Computed values

Crystal	Space group	System	Functional	Mean atomic volume [Å³/atom]	experiment
M'-YTaO4	P2/c	started as Pc	SevenNet-l3i5+D3(BJ) (machine-learned potential)	12.4	volume = 12.25 Å³/atom (diffraction)
hexagonal tantalum nitride	P6₃/mmc, no. 194	-	AM05	10.6	volume = 9.89 Å³/atom (diffraction)
tetragonal YRu₂P₂	I4/mmm, no. 139	+1% [001] uniaxial strain	DFT (PBE)	15.8	-
PdNiCo2Sn4	P-3m1	-	DFT (PBEsol)	17.3	-
hexagonal calcium iodide	P6₃mc, no. 186	-	PET-OMat-S+D3(BJ) (machine-learned potential)	39.5	-
rhombohedral HgB₂TiO₆	R3̄, no. 148	(0001) in-plane biaxial strain of -0.75%	DFT (PBE)	10.8	-
CdCl2-type CdBr2	R-3m	-	r2SCAN+D3(BJ)	29.0	-
orthorhombic Mn₂Co₃Ni₃	Pmm2, no. 25	-	MEAM (force field)	11.2	-
rhombohedral GaAlS₃	R3̄c, no. 167	-	MACE-MPA-0 (machine-learned potential)	18.7	-
monoclinic ordered Sn₀.₅Ge₀.₅Te	Cm, no. 8	(100) in-plane biaxial strain of -0.5%	PET-OMAD-S (machine-learned potential)	28.3	-
monoclinic PbSbS₂Br	C2/m, no. 12	-1% [100] uniaxial strain	DFT (PBEsol)	27.5	-
HgZn3Te4	P3m1	+3% biaxial strain in the (11-20) plane	PET-MAD-S 1.6 (machine-learned potential)	31.3	-
CrMoN2	P-3m1	+2.25% uniaxial strain along [1-100]	BLYP	9.7	-
orthorhombic FeCoF₄	Cmmm, no. 65	-0.8% [010] uniaxial strain	vdW-DF-C09	11.6	-
trigonal Ba₂SrSi₆	P3̄m1, no. 164	(101̄0) in-plane biaxial strain of +0.75%	DFT (PBEsol)	24.3	-
orthorhombic KScTi₂O₆	Amm2, no. 38	-	DFT (PBE)	12.3	-
cubic magnesium sulfate	F4̄3m, no. 216	P = 1.5 GPa	r2SCAN meta-GGA	19.2	MgSO4 (Pnma) at ambient pressure: volume = 11.39 Å³/atom (300 K, diffraction)
zinc-blende indium phosphide	-	-	PET-MAD-S 1.6 (machine-learned potential)	25.7	volume = 25.41 Å³/atom (diffraction)
monoclinic ordered CuS₀.₅Te₀.₅	Cm, no. 8	-	optB88-vdW	21.5	-
monoclinic ordered Mg₀.₅Zn₀.₅O	Cm, no. 8	+1.2% [010] uniaxial strain	rigid-ion Morse (force field)	11.9	-
GeSb2Se4	I-4m2	at 0.5 GPa	DFT (PBE)	26.3	-
cubic sodium hexafluoroarsenate	Fm3̄m, no. 225	-	DFT (PBEsol)	16.6	-
PtPb4	P4/nbm	at 6 GPa	PET-OMAD-S (machine-learned potential)	24.4	PtPb4 (P4/nbm) at ambient pressure: volume = 26.55 Å³/atom (diffraction)
cubic ReAg	Pm3̄m, no. 221	-	r2SCAN+rVV10	15.4	-
cubic ordered GaSb₀.₅As₀.₅	F4̄3m, no. 216	-	DFT (PBEsol)	25.6	-
tetragonal NaGa₄	I4/mmm, no. 139	-	PBE+D3(BJ)	19.7	volume = 20.17 Å³/atom (diffraction)
rhombohedral MnVN₂	R3̄m, no. 166	-3% [112̄0] uniaxial strain	MACE-MPA-0 (machine-learned potential)	8.3	-
trigonal Zr₄Al₂CN	P3̄m1, no. 164	(0001) in-plane biaxial strain of -1.2%	DFT (PBEsol)	16.3	-
cubic AuZn	Fd3̄m, no. 227	-	DFT (PBE)	16.5	AuZn (Pm-3m): volume = 16.23 Å³/atom (diffraction)
orthorhombic ordered Ba₀.₅Sr₀.₅HfO₃	Imm2, no. 44	P = 10 GPa	PET-OMAD-S (machine-learned potential)	13.1	-
AgCuGa2Se4	I-4	-2.25% uniaxial strain along [110]	MACE-MPA-0 (machine-learned potential)	24.0	-
rhombohedral RuCo₃Si₄	R3, no. 146	-	DFT-LDA	11.0	-